First-principles data

Calculations on the (110) face of ordered In0.5Ga0.5 (Pm-3m, cubic) (12.5 Å thin film) with DFT-PBE (remark: doubtful: it includes the strain energy of another functional's geometry) yield a surface energy of 0.35 J/m2.
With PET-MAD-S 1.6 (machine-learned potential), we obtain for a substitutional Cl impurity at the S site (Cl(S)) in ordered Cd0.25Zn0.75Se0.25S0.25Te0.5 (Cm, monoclinic) (substitution level 1/4) a substitution energy of 0.37 eV.
Calculations on a two-dimensional structure of Hf2ZrS4Se2 (C2/m, monoclinic) (2 ML) with PBE+D3(BJ) yield a calculated smallest direct gap of 0.879 eV.
With DFT (LDA), we obtain for the (0001) face of Fe2O3 (R-3c, rhombohedral) (8.9 Å thin film) a net magnetic moment of 1.08 μB/atom.
Calculations on a neutral H interstitial in HfTiN2 (P-6m2) (36-atom cell, from the pure elements) with DFT-PBEsol yield a formation energy of 0.71 eV.
Calculations on a sheet of Mg3ICl5 (P31m) (1 layer) with rev-vdW-DF2 yield a cleavage energy of 0.16 J/m2.
Calculations on Zn4TeSSe2 (Cm) with Stillinger-Weber (force field) yield a bulk modulus of 79 GPa.
Calculations on a two-dimensional structure of ordered Al0.5Ga0.5Te0.5Se0.25S0.25 with PBE+D3 (remark: doubtful) yield an electron affinity of 3.94 eV.
With SCAN, we obtain for a two-dimensional structure of CrSBr (Pmmn, orthorhombic) (2 ML) an ionization energy of 6.51 eV.
When CsO (Immm) is measured, a = 4.322, b = 6.43, c = 7.517 Å (diffraction, on the paper's own axes) and the density is 4.74 g/cm³ (powder, X-ray density). Calculations on CsO (Immm, orthorhombic) with DFT-PBEsol yield a lattice constant a of 4.289 Å, a lattice constant b of 6.359 Å, a lattice constant c of 7.446 Å, a density of 4.870 g/cm³, a mean distance to the nearest neighbour of 2.205 Å and a mean distance from Cs to its 6 nearest neighbours of 2.972 Å.
Calculations on ordered Mg2Sn0.5Si0.5 (P4/mmm, tetragonal) with revTPSS yield a density of states within about 0.4 eV of the Fermi level of 0.107 states/eV per atom.
Calculations on the (11-20) face of ordered Ga0.2Al0.8P (R3m, rhombohedral) (3.9 Å thin film) with DFT-PBE yield a mean distance to the nearest neighbour of 2.302 Å, a distance between the film's outermost nuclei of 2.322 Å and a shortest distance between two atoms of 2.300 Å.